half-Heusler TaCoSn: calculated and measured properties

Lattice thermal conductivity at 300 K
- lab: 5.7 W/(m K) (thermal conductivity, 300 K, less the electrons' part)
- calculated, Boltzmann equation in r2SCAN: 23.2 W/(m K)
- calculated, DFT-r2SCAN: 23 W/(m K)
- calculated, DFT-PBEsol: 21.34 W/(m K)
- calculated, PET-OMat-S (machine-learned potential): 18.64 W/(m K)
- calculated, Boltzmann equation in r2SCAN+rVV10: 24.6 W/(m K)

Lattice constant a
- lab: 5.94 Å
- calculated, DFT-r2SCAN: 5.922 Å
- calculated, DFT-PBEsol: 5.89 Å